Computed values

With GGA-PBE, we obtain for Cd$_{2}$AsCl in P3m1 a heat of formation of -0.40 eV atom⁻¹.
Calculations on V$_{6}$PN$_{2}$ in P$\bar{3}$1m (P-31m order with 33% unlike pairs) with PET-OMat-S (machine-learned potential) yield a heat of formation of -0.71 eV atom⁻¹.
Calculations on MgAl$_{2}$ZrO$_{6}$ in R32 with r2SCAN meta-GGA (remark: doubtful: it includes the strain energy of another functional's geometry) yield a heat of formation of -3.30 eV atom⁻¹.
Calculations on CdZn$_{5}$S$_{4}$Se$_{2}$ in P3m1 with GGA-PBE yield a heat of formation of -0.73 eV atom⁻¹.
Calculations on Li$_{4}$AsH in I4$_{1}$/a with GGA-PBEsol yield a heat of formation of -0.53 eV atom⁻¹.
With GGA-PBE, we obtain for Sr2ZrNbO6 in P4/mmm (remark: doubtful: it includes the strain energy of another functional's geometry) a heat of formation of -3.13 eV atom⁻¹.
Calculations on HfSnS3Se in P3m1 with vdW-DF2 (remark: doubtful: it includes the strain energy of another functional's geometry) yield a heat of formation of -0.99 eV atom⁻¹.
With PBE+D3(BJ), we obtain for ZrSSe in P3m1 a heat of formation of -1.52 eV atom⁻¹.
Calculations on V$_{4}$GaO$_{8}$ in F$\bar{4}$3m with SCAN (remark: doubtful: it includes the strain energy of another functional's geometry) yield a heat of formation of -2.43 eV atom⁻¹.
With MACE-MPA-0 (machine-learned potential), we obtain for Sb$_{5}$Al$_{2}$P$_{2}$As$_{5}$ in R3m a heat of formation of -0.01 eV atom⁻¹.
With GGA-PBE, we obtain for WNbS3Se in P3m1 (remark: doubtful: it includes the strain energy of another functional's geometry) a heat of formation of -0.85 eV atom⁻¹.
Calculations on PbSiSb2 in R3m with GGA-PBEsol yield a heat of formation of 0.33 eV atom⁻¹.
Calculations on RuFeNiSi$_{6}$ in Imm2 with GGA-PBEsol yield a heat of formation of -0.44 eV atom⁻¹.
Calculations on BiSbTe$_{3}$ in P2/m with PBEsol+D3 (remark: doubtful: it includes the strain energy of another functional's geometry) yield a heat of formation of -0.16 eV atom⁻¹.
With PET-OMAD-S (machine-learned potential), we obtain for GePt$_{3}$S$_{4}$ in Pmmm a heat of formation of -0.31 eV atom⁻¹.
With GGA-PBE, we obtain for TiMo$_{3}$Te$_{8}$ in Imm2 (remark: doubtful: it includes the strain energy of another functional's geometry) a heat of formation of -0.31 eV atom⁻¹.
With SevenNet-0 (machine-learned potential), we obtain for Sr$_{3}$PbF$_{8}$ in Pm$\bar{3}$m a heat of formation of -3.54 eV atom⁻¹.
With MACE-MPA-0 (machine-learned potential), we obtain for Hg$_{3}$S$_{2}$Se in P3m1 a heat of formation of -0.16 eV atom⁻¹.
Calculations on InSb3Se6 in R3m with PBE+D3 (remark: doubtful: it includes the strain energy of another functional's geometry) yield a heat of formation of -0.34 eV atom⁻¹.
Calculations on Cu2ZnSnSe4 in Aem2 with PET-OMat-S (machine-learned potential) yield a heat of formation of -0.34 eV atom⁻¹. As measured, Cu2ZnSnSe4 (I-4) has a formation enthalpy of -392 kJ/mol (calorimetry of direct synthesis from the elements).
With r2SCAN meta-GGA, we obtain for AuBi$_{3}$ in P4/mmm a heat of formation of 0.15 eV atom⁻¹.
With r2SCAN+SOC, we obtain for AlBP$_{2}$ in P$\bar{6}$m2 (remark: doubtful: it includes the strain energy of another functional's geometry) a heat of formation of 0.35 eV atom⁻¹.
Calculations on Cd3SSe2 in Immm with PET-MAD-S 1.6 (machine-learned potential) yield a heat of formation of -0.68 eV atom⁻¹.
With GGA-PBE, we obtain for ordered Zr$_{0.5}$Hf$_{0.5}$Se$_{2}$ in P$\bar{4}$m2 (remark: doubtful: it includes the strain energy of another functional's geometry) a heat of formation of -1.05 eV atom⁻¹.